| compound | space group | case | measured | functional | computed minimum direct band gap [eV] |
|---|---|---|---|---|---|
| B2 rubidium bromide | - | - | RbBr (Fm-3m): band gap = 7.7 eV (single crystal) | DFT-HSE06 | 5.269 |
| ordered Ga0.375Al0.625N | No. 156 | P3m1 chemical order, 12% hetero-pairs | - | HSE06@PBE | 4.014 |
| marcasite-type OsAs2 | - | ε_biax = +1% in the (010) plane | - | HSE06@PBE | 1.508 |
| Ba2SrTi3O9 | Pm | - | - | DFT-r2SCAN | 2.825 |
| GaAl2As3 | Imm2 | - | - | DFT (LDA) | 1.425 |
| cubic SrTiO3 | Pm-3m | -1% biaxial strain in the (110) plane | unstrained SrTiO3 (cubic perovskite, Pm-3m): smallest direct gap = 3.77 eV (single crystal, 300 K, spectroscopic ellipsometry) | GW (G₀W₀@PBE) | 3.545 |
| Ba3ZrSn2O9 | No. 123 | P = 4 GPa | - | DFT (LDA) | 1.772 |
| TaNbO5 | No. 11 | +3.38% shear deformation between [010] and [100] | - | HSE06@PBE | 4.781 |
| GeSb2SeTe3 | - | sheet, +3.6% uniaxial strain in its plane, at right angles to a shortest lattice vector, other dimensions held | - | DFT-PBE | 0.564 |
| Pb2TiSnO6 | No. 225 | +3% axial strain in the [001] direction | - | TPSS | 2.372 |
| Ga2InSb2As | P3m1 | at 6 GPa | - | PBE0@PBE | 1.627 |
| matlockite-type BaFCl | P4/nmm | - | - | DFT-r2SCAN | 5.955 |
| Cs3TlCl6 | No. 225 | - | - | DFT-PBEsol | 2.708 |
| c-hafnia | - | P = 9 GPa | HfO2 (phase not stated) at ambient pressure: smallest direct gap = 5.9 eV | DFT (LDA) | 3.675 |
| AgI | Fm-3m | - | AgI (wurtzite, P63mc): band gap = 2.8 eV (300 K) | DFT-PBEsol | 2.673 |
| tetragonal tungsten(VI) oxide | No. 129 | - | WO3 (P21/c): smallest direct gap = 3.5 eV (direct optical gap, photoelectrochemical) | DFT (LDA) | 0.470 |